Computed values

When In$_4$Sr$_9$H in I4/m is calculated with r²SCAN+rVV10, the calculated density is 4.14 g/cc, the decomposition energy (negative if stable) is 8 meV atom⁻¹, the cohesive energy per atom is 2.61 eV/atom and the density of states at the Fermi level is 0.99 per eV per atom.
We ran r2SCAN on a (100) slab of InNi$_2$Y$_2$ in P4/mbm (no spin) and found that its work function φ is 3.05 eV.
We ran r2SCAN on Zn$_2$MgSe$_3$ in Cc and found that its modulus of rigidity is 25 GPa and its Young's modulus is 65 GPa.
When the (013) surface of Rh2Pt in Pnma is calculated with RPBE, the CO adsorption energy using the revised PBE functional of Hammer, Hansen and Nørskov is -1.74 eV.
When a (1 0 1) slab of tetragonal PrIrAl6 in P4/mmm, no. 123 is calculated with r2SCAN, the surface energy is 1.35 J/m^2.
We ran r2SCAN on TaNb8 in I4/mmm and found that its bulk modulus K is 178 GPa.
When PbTe2 in P-3m1 is calculated with r²SCAN+rVV10, the mean atomic volume is 32.8 Å³ per atom.
We ran r2SCAN on AlCuTe$_2$ in I-42d and found that its mean atomic volume is 27.4 Å³ per atom.
When baddeleyite-type TaON is calculated with r²SCANh, the mean atomic volume is 10.6 Å³ per atom. As measured, it has a volume of 10.66 Å³/atom (diffraction).
We ran HSE06 on CaSbO$_3$ in P2$_1$/c and found that its formation energy per atom is -2.02 eV/atom.
We ran r2SCAN on a (11-22) slab of Bi$_3$CdZr$_5$ in P6$_3$/mcm (remark: perhaps lowered by a distortion) and found that its surface energy is 1.16 J/m^2.
When a (310) slab of Nb$_2$TaO$_7$F in Cmmm is calculated with r2SCAN, the surface energy is 0.73 J/m^2.